TaWN2 (Pmc21), on the lattice of TaNbN2 / HSE06 / calculated electronic band gap: 0.00 eV
rhombohedral GaIn₆P₇ (R3m) / r²SCAN50 / calculated electronic band gap: 3.64 eV
rhombohedral Al₇As₂Sb₅ (R3m), uniaxial strain ε = -1% along [112̄0] / PBEsol / atomic volume: 27.2 Å³/atom
triclinic CuC₂NH₂Br (P1̄), (010) biaxial strain, ε = +2.4% / rVV10 / atomic volume: 13.8 Å³/atom; vs observed: unstrained CuC2NH2Br (P-1): volume = 13.89 Å³/atom (120 K, diffraction)
PdSe5 (P2/m) / r2SCAN / DOS within ~0.4 eV of E_F: 0.351 states/eV per atom / largest normal-mode wavenumber at the simulation cell's Brillouin-zone center: 232.8 cm⁻¹
rhombohedral Sb, (112̄0) biaxial strain, ε = +1% / PBEsol+SOC (remark: doubtful: the k-mesh, or the interpolation on it, may be too coarse) / DOS within ~0.2 eV of E_F: 0.068 states/eV per atom
tetragonal N₂OZr₂ (I4/mmm) / WC / Hill shear modulus: 36.23 GPa / E_Hill: 100.9 GPa / elastic constant C11: 187.8 GPa / elastic constant C12: 134.2 GPa / elastic constant C13: 128.6 GPa
trigonal Al₃AsBi₃Ga (P3m1) / HSE06 / elastic constant C33: 108.4 GPa / elastic constant C44: 23.04 GPa / polycrystalline Poisson's ratio ν (Hill average): 0.263 / aggregate compressional wave velocity V_P: 3.790 km s⁻¹ / polycrystalline transverse sound velocity: 2.149 km s⁻¹ / θ_D^el: 229.7 K